According to r2SCAN+D3(BJ), triclinic C₉H₅N (space group P1̄) (1.5 GPa) has a lattice constant a of 3.586 Å, a b-axis lattice constant of 8.478 Å, a c of 10.04 Å, a theoretical density of 1.447 g/cc, a mean nearest-neighbour (NN) spacing of 1.146 Å and a shortest N nearest-neighbour distance of 1.335 Å.
At the HSE06+D3 level, hexagonal Kr (space group P6₃/mmc) (+1% axial strain in the [11̄00] direction) shows a lattice constant a of 4.317 Å, a c of 6.990 Å, a theoretical density of 2.484 g/cc, a mean nearest-neighbour (NN) spacing of 4.273 Å, a shortest Kr nearest-neighbour distance of 4.273 Å and a largest Kr–ligand distance in the first coordination shell of 4.317 Å. Experimentally, Kr (P63/mmc) has a = 4 Å (film, 26 K). Experimentally, unstrained Kr (fcc, Fm-3m) has a density of 3.093 g/cm³ (0 K).
According to r²SCAN, HfMn2Al5 (space group I4/mmm) has a lattice constant a of 3.950 Å, a c of 15.56 Å, a theoretical density of 5.790 g/cc and a mean nearest-neighbour (NN) spacing of 2.628 Å.
According to HSE, a sheet of GaB₃N₂P₂ (uniaxial ΔL/L_0 = +1% along the in-plane direction orthogonal to a shortest lattice vector) has a lattice constant a of 3.051 Å, a b-axis lattice constant of 5.302 Å, a mean nearest-neighbour (NN) spacing of 1.616 Å, a thickness t measured between outermost atomic centres of 3.354 Å, a shortest N nearest-neighbour distance of 1.377 Å and a largest N–ligand distance in the first coordination shell of 1.426 Å.
At the GGA-PBEsol level, trigonal InMnGaF₆ (space group P312) shows a lattice constant a of 5.436 Å, a c of 5.712 Å and a theoretical density of 4.015 g/cc.
According to r²SCAN, orthorhombic Zr₃Ge₄ (space group Cmcm) has a lattice constant a of 3.774 Å, a b-axis lattice constant of 10.06 Å, a c of 13.86 Å, a theoretical density of 7.120 g/cc, a mean nearest-neighbour (NN) spacing of 2.704 Å and a shortest Ge nearest-neighbour distance of 2.628 Å.
At the r²SCAN level, Sc2FeRu3C2P2 (space group Cm) (+0.8% biaxial strain in the (100) plane) shows a lattice constant a of 10.88 Å, a b-axis lattice constant of 3.596 Å, a c of 6.821 Å, a theoretical density of 6.655 g/cc, a mean nearest-neighbour (NN) spacing of 2.040 Å and a shortest Sc nearest-neighbour distance of 2.478 Å.
At the r²SCAN level, brannerite-type ZnV₂O₆ shows a lattice constant a of 9.260 Å, a b-axis lattice constant of 3.495 Å, a c of 6.574 Å, a theoretical density of 4.431 g/cc, a mean nearest-neighbour (NN) spacing of 1.746 Å and a lattice angle β of the conventional cell of 112.0 degrees. In the lab, ZnV2O6 (C2/m) shows a = 9.245, b = 3.528, c = 6.573 Å (powder XRD, on the paper's own axes). In the lab, ZnV2O6 (C2) shows a density of 4.38 g/cm³ (single crystal, X-ray density).
At the GGA-PBEsol level, Mo2CrMn3 (space group R-3m) shows a lattice constant a of 4.716 Å, a c of 11.36 Å, a theoretical density of 9.309 g/cc and a mean nearest-neighbour (NN) spacing of 2.460 Å.
At the HSE06+D3 level, orthorhombic POI₃ (space group Pmn2₁) shows a lattice constant a of 11.78 Å, a b-axis lattice constant of 6.147 Å, a c of 5.642 Å, a theoretical density of 3.476 g/cc and a mean nearest-neighbour (NN) spacing of 2.036 Å.
At the r²SCAN level, monoclinic MgZnO₂ (space group Cm) shows a lattice constant a of 11.75 Å, a b-axis lattice constant of 3.263 Å, a c of 7.621 Å, a theoretical density of 4.274 g/cc, a mean nearest-neighbour (NN) spacing of 1.966 Å and a lattice angle β of the conventional cell of 103.8 degrees.
At the r²SCAN level, tetragonal PdNiSn₂ (space group P4mm) (under biaxial strain of +3% in the (001) plane) shows a lattice constant a of 3.769 Å, a c of 5.286 Å, a theoretical density of 8.899 g/cc, a mean nearest-neighbour (NN) spacing of 2.608 Å, a shortest Ni nearest-neighbour distance of 2.632 Å and a largest Ni–ligand distance in the first coordination shell of 2.783 Å.
According to r²SCAN, trigonal RhSn₄ (space group P3₁21) (under biaxial strain of +2% in the (112̄0) plane) has a lattice constant a of 6.909 Å, a c of 8.827 Å, a theoretical density of 8.035 g/cc, a mean nearest-neighbour (NN) spacing of 2.777 Å, a shortest Sn nearest-neighbour distance of 2.736 Å and a largest Sn–ligand distance in the first coordination shell of 3.442 Å. In the lab, unstrained RhSn4 (P3121) shows a = 6.774, c = 8.614 Å (single crystal, single-crystal X-ray diffraction).
At the r²SCAN level, tetragonal Cu₈Sn (space group I4/mmm) shows a lattice constant a of 7.769 Å, a c of 3.753 Å, a theoretical density of 9.193 g/cc and a mean nearest-neighbour (NN) spacing of 2.506 Å.
According to GGA-PBEsol, monoclinic CmS₂ (space group P2₁/m) (+1.6% axial strain in the [001] direction) has a lattice constant a of 3.844 Å, a b-axis lattice constant of 3.836 Å, a c of 8.032 Å, a theoretical density of 8.725 g/cc, a mean nearest-neighbour (NN) spacing of 2.782 Å and a minimum first-shell distance around Cm of 2.817 Å.
According to r²SCAN, rhombohedral InGa₆N₇ (space group R3m) has a lattice constant a of 3.233 Å, a c of 55.73 Å, a theoretical density of 6.235 g/cc and a mean nearest-neighbour (NN) spacing of 1.955 Å.